MACE-MPA-0 (machine-learned potential) predicts that LiNaSb$_{2}$Se$_{4}$ [Pmm2] ((3+3) SL) has an average volume per atom of 25 A^3/atom. DFT-PBEsol gives AlAsGaN [Pmm2] an average volume per atom of 16 A^3/atom. In the lab, Nb3Sb (Pm-3n) shows a volume of 18.24 Å³/atom (diffraction). PET-OMat-S (machine-learned potential) predicts that Nb$_{3}$Sb [Pm$\bar{3}$n] has an average volume per atom of 19 A^3/atom. Experimentally, SeZn (F-43m) has a volume of 22.55 Å³/atom (diffraction). Stillinger-Weber (force field) gives 4H-SeZn an average volume per atom of 23 A^3/atom. PET-OMat-S (machine-learned potential) gives CuPt-ordered In$_{0.5}$Ga$_{0.5}$Sb [R3m] an average volume per atom of 33 A^3/atom. PET-OMat-S (machine-learned potential) predicts that TiVSiGe [Pmmm] (2 + 2 superlattice) has an average volume per atom of 15 A^3/atom. MACE-MPA-0 (machine-learned potential) gives NiPd [P4/nmm] (2 + 2 superlattice) an average volume per atom of 13 A^3/atom. SevenNet-l3i5 (machine-learned potential) predicts that S$_{2}$SeSn$_{2}$Te [Pm] (remark: doubtful: it relaxed to a cell whose proportions differ from the given one's by over 8%) has an average volume per atom of 30 A^3/atom. DFT-PBEsol gives ordered PdGe$_{0.5}$Si$_{0.5}$ [Pmn2$_{1}$] an average volume per atom of 15 A^3/atom. DFT-PBEsol predicts that GeSiTe$_{2}$Th$_{2}$ [P4/nmm] ((2+2) SL) has an average volume per atom of 26 A^3/atom. DFT-PBE gives TaNbMo2As4 [Pm] (1 + 1 superlattice) an average volume per atom of 17 A^3/atom. PET-MAD-S 1.6 (machine-learned potential) gives AlAsInSb [Pmm2] an average volume per atom of 29 A^3/atom. In experiments on AlSb (F-43m), the volume is 28.86 Å³/atom (diffraction). DFT-PBE gives wurtzite AlSb an average volume per atom of 30 A^3/atom. optB88-vdW predicts that PdPtSSeTe$_{2}$ [Pm] ((2+2) SL) has an average volume per atom of 23 A^3/atom. MACE-MPA-0+D3(BJ) (machine-learned potential) predicts that AlAsGaP [Pmm2] ((1+1) SL) has an average volume per atom of 21 A^3/atom. DFT-PBEsol gives AsCaIMg [Pmm2] an average volume per atom of 36 A^3/atom. MACE-MPA-0 (machine-learned potential) gives GeNiPtRu$_{2}$Si$_{3}$ [Pm] ((1+1) SL) an average volume per atom of 14 A^3/atom. GFN1-xTB (tight binding) gives ordered AlAs$_{0.5}$P$_{0.5}$ [P3m1] ((3+3) SL) an average volume per atom of 21 A^3/atom. MACE-MPA-0 (machine-learned potential) gives Ni$_{2}$PdPtZn$_{4}$ [Pmmm] ((1+1) SL) an average volume per atom of 13 A^3/atom. DFT-PBEsol predicts that Pb$_{2}$SSe$_{2}$Sn$_{2}$Te [P4/mmm] ((2+2) SL) has an average volume per atom of 29 A^3/atom. rev-vdW-DF2 predicts that MoSSeTe$_{2}$W [P3m1] ((1+1) SL) has an average volume per atom of 22 A^3/atom. DFT-PBEsol predicts that NbWMo2C2Si2 [P3m1] (1 + 1 superlattice) has an average volume per atom of 13 A^3/atom. As measured, NiS (R3m) has a volume of 14.02 Å³/atom (diffraction). DFT-PBEsol gives millerite (NiS) an average volume per atom of 13 A^3/atom. SevenNet-l3i5 (machine-learned potential) gives Co$_{2}$CuGe$_{2}$ [Pmma] an average volume per atom of 13 A^3/atom. Experiment gives HfSi (Pnma) a volume of 16.97 Å³/atom (diffraction). DFT-r2SCAN predicts that FeB-type HfSi [Pnma] has an average volume per atom of 17 A^3/atom. SevenNet-l3i5 (machine-learned potential) predicts that Zn2AlInP2S2 [R3m] (2 + 2 superlattice) has an average volume per atom of 22 A^3/atom. DFT-PBEsol predicts that CuPt-ordered InAs$_{0.5}$Sb$_{0.5}$ [R3m] has an average volume per atom of 31 A^3/atom. PW91 predicts that PtYZn [I4mm] has an average volume per atom of 20 A^3/atom. rev-vdW-DF2 gives ZrTiGe2 [Amm2] an average volume per atom of 18 A^3/atom. MACE-MPA-0 (machine-learned potential) predicts that HfZrCN [P-6m2] (4 + 4 superlattice) has an average volume per atom of 12 A^3/atom. PET-OMat-S (machine-learned potential) gives AlGa$_{2}$InSb$_{4}$ [P$\bar{4}$m2] ((1+1) SL) an average volume per atom of 32 A^3/atom. DFT-PBE predicts that ordered NiGe$_{0.5}$Si$_{0.5}$ [Pmm2] has an average volume per atom of 13 A^3/atom.